Calculated properties

## Zn7S4Se3 (R3m), R3m order with 43% unlike pairs
PET-MAD-S 1.6 (machine-learned potential) results
energy relative to the R3m order with 29% unlike pairs: 0.610 meV/atom

## ordered Si<sub>0.5</sub>Ge<sub>0.5</sub> (R-3m), [11-20] axis strained uniaxially by +3%
PBEsol results
remark: without LO-TO splitting
highest zone-center phonon: 472 cm⁻¹
observed: Si0.5Ge0.5 (diamond-type random alloy, Fd-3m): highest zone-centre phonon 490 cm⁻¹ (film, 300 K, Raman scattering)

## 1T-SnSSe
PBE+D3(BJ) results
volume: 24.0 Å³ per atom

## Co<sub>4</sub>Fe<sub>9</sub>Mn<sub>3</sub> (Pmmm), [001] axis strained uniaxially by +0.75%
PBE results
density of states within about 0.4 eV of the Fermi level: 0.979 states/eV per atom
spin polarisation near the Fermi level: 15.05 %
largest spin moment on one atom: 2.446 μB
energy relative to the unstrained cell: 0.336 meV/atom
uniaxial stress, positive in tension: 1.200 GPa

## stannite-type SnZnCu<sub>2</sub>S<sub>4</sub>
MACE-MPA-0 (machine-learned potential) results
energy relative to the Pmn21 structure: -5.78 meV/atom

## half-Heusler CoTiSb, [110] axis strained uniaxially by -2.4%
LAK results
energy relative to the unstrained cell: 6.613 meV/atom
uniaxial stress, positive in tension: -5.082 GPa

## PtCoFe<sub>2</sub> (Amm2), [001] axis strained uniaxially by +1.5%
EAM (force field) results
energy relative to the unstrained cell: 0.341 meV/atom
uniaxial stress, positive in tension: 0.656 GPa

## ordered Sn<sub>0.75</sub>Ge<sub>0.25</sub>O<sub>2</sub> (Pmmm), under biaxial strain of -0.5% in the (001) plane
LDA results
electron effective mass: 0.17 electron masses

## rutile-type ZrO<sub>2</sub>
r2SCAN results
shear modulus (Hill average): 98.65 GPa
Young's modulus (Hill average): 256.4 GPa
elastic constant C11: 259.9 GPa
elastic constant C12: 184.4 GPa
elastic constant C13: 150.0 GPa
observed: ZrO2 (baddeleyite, P21/c): shear modulus 97 GPa; ZrO2 (phase not stated): Young's modulus 210 GPa (ceramic, sintered)

## LiTaO3 (Pnma)
HSE06@PBE results
calculated band gap: 4.48 eV
observed: LiTaO3 (R3c): band gap 4.7 eV

## SnGe6Pb (Pm), +1% biaxial strain in the (100) plane
GFN1-xTB (tight binding) results
volume: 27.5 Å³ per atom

## PtNiGe (I-4m2)
PET-OMat-S (machine-learned potential) results
shear modulus (Hill average): 32.89 GPa
Young's modulus (Hill average): 92.26 GPa
elastic constant C11: 181.9 GPa
elastic constant C12: 155.6 GPa
elastic constant C13: 143.3 GPa
elastic constant C33: 175.4 GPa

## trirutile V<sub>2</sub>WO<sub>6</sub>
r2SCAN results
magnetic moment: 0.44 μB per atom

## AlCuSSe (R3m)
PET-MAD-S 1.6 (machine-learned potential) results
bulk modulus: 60 GPa

## MoVN<sub>2</sub> (R-3m)
PBE results
remark: doubtful
volume: 9.5 Å³ per atom

## InSc3Al2N6 (P3m1)
SevenNet-0 (machine-learned potential) results
bulk modulus: 150 GPa

## Al<sub>2</sub>GaInN<sub>4</sub> (P-4m2)
MACE-MPA-0+D3(BJ) (machine-learned potential) results
shear modulus (Hill average): 90.95 GPa
Young's modulus (Hill average): 233.3 GPa
elastic constant C11: 336.7 GPa
elastic constant C12: 48.94 GPa
elastic constant C13: 145.4 GPa
elastic constant C33: 257.4 GPa

## BiCdO<sub>2</sub>Cl (P2<sub>1</sub>/m), [001] axis strained uniaxially by +0.5%
PBE+D3 results
electron effective mass: 0.67 electron masses

## Al<sub>2</sub>TaTi (Cmmm)
WC results
density of states within about 0.2 eV of the Fermi level: 0.615 states/eV per atom
mean Fermi velocity: 4.410 10⁵ m/s

## NiCo<sub>3</sub>Si<sub>8</sub> (C2/m), under biaxial strain of -1.5% in the (100) plane
RPBE results
density of states within about 0.4 eV of the Fermi level: 0.258 states/eV per atom

## GeSb2S4, sheet
r2SCAN+rVV10 results
remark: doubtful
electron affinity: 4.82 eV

## HgZnSeTe (Pmm2), under biaxial strain of +1% in the (100) plane
SevenNet-0 (machine-learned potential) results
volume: 30.3 Å³ per atom

## GaInNSb (P3m1), under biaxial strain of -1% in the (0001) plane
PET-OMat-S (machine-learned potential) results
volume: 22.1 Å³ per atom

## Nb<sub>5</sub>N<sub>6</sub> (P6<sub>3</sub>/mcm), under biaxial strain of -1% in the (11-20) plane
r2SCAN results
strain normal to the (11-20) plane: 0.677 %

## BaSiO<sub>3</sub> (Amm2), under biaxial strain of -1% in the (001) plane
rigid-ion Morse (force field) results
volume: 13.2 Å³ per atom

## AgAsO<sub>2</sub> (P4mm)
PBE+D3(BJ) results
density: 6.818 g/cm³
mean distance to the nearest neighbour: 2.082 Å
lattice constant a: 3.628 Å
lattice constant c: 3.974 Å
mean distance from the As site to its 4 nearest neighbours: 1.977 Å

## Co<sub>2</sub>Ge (Pnma)
PBEsol results
volume: 11.1 Å³ per atom

## BTaO<sub>4</sub> (I4<sub>1</sub>/amd)
r2SCAN results
shear modulus (Hill average): 171.6 GPa
Young's modulus (Hill average): 432.1 GPa
elastic constant C11: 599.9 GPa
elastic constant C12: 42.94 GPa
elastic constant C13: 195.0 GPa

## Zr<sub>2</sub>TiHfO<sub>8</sub> (I-42m), under biaxial strain of +1.5% in the (001) plane
WC results
calculated band gap: 3.40 eV

## HgLiNa (P-6m2), lattice fixed to that of NaAuHg
PBE results
mean distance to the nearest neighbour: 2.987 Å
mean distance from the Li site to its 3 nearest neighbours: 2.837 Å

## Sr4ScNbO8 (C2/m)
SevenNet-l3i5 (machine-learned potential) results
shear modulus (Hill average): 63.70 GPa
Young's modulus (Hill average): 161.3 GPa

## In<sub>3</sub>P<sub>2</sub>Sb (Imm2), strained +6.75% in shear between [010] and [100]
BLYP results
energy relative to the unstrained cell: 7.669 meV/atom
shear stress: 1.147 GPa